ordered W$_{0.5}$Mo$_{0.5}$ (R3, no. 146) was studied in DFT-PBEsol, where its volume per atom equals 15.8 Å3/atom. Within DFT-r2SCAN, Sc$_3$K$_3$Se$_2$STe$_3$ (Cm, no. 8) is found to have a volume per atom of 28.6 Å3/atom. Experimentally, Cu3AsS4 (Pmn21) has a volume of 18.37 Å³/atom (diffraction). Within OFR2, Cu$_3$AsS$_4$ (P$\bar{4}$3m, no. 215) is found to have a volume per atom of 18.1 Å3/atom. Within GFN1-xTB (tight binding), Si$_5$C$_3$ (Amm2, no. 38) (pressurized to 8 GPa) is found to have a volume per atom of 12.5 Å3/atom.